According to DFT-r2SCAN, Tl2CsCl3 (P-3m1) has a magnetic moment of 0.00 μB/atom.

According to Boltzmann equation in PET-MAD, on a structure that the potential relaxed and DFT didn't, Sn2RaP2 (P4_2mc) (temperature: 300) has a mean lattice thermal conductivity at 300 K by the Boltzmann equation in a learned potential of 0.83 W/(m K), a lattice thermal conductivity in its best direction at 300 K by the Boltzmann equation in a learned potential of 0.91 W/(m K), a lattice thermal conductivity in its worst direction at 300 K by the Boltzmann equation in a learned potential of 0.79 W/(m K), a ratio of the best direction's lattice thermal conductivity to the worst's at 300 K by the Boltzmann equation in a learned potential of 1.15, a mean lattice thermal conductivity with one isotope of each element at 300 K by the Boltzmann equation in a learned potential of 0.84 W/(m K) and a mean width of the phonons, as a share of their frequency, at 300 K by the Boltzmann equation in a learned potential of 2.2 %.

At the r2SCAN+rVV10 level, NbS2ICl (Cm) shows an electron effective mass of 1.45 m_e.

According to DFT-r2SCAN, CsH (I4_1md) has a volume of 31.2 Å³/atom. In experiments on CsH (Fm-3m), the volume is 32.40 Å³/atom (diffraction).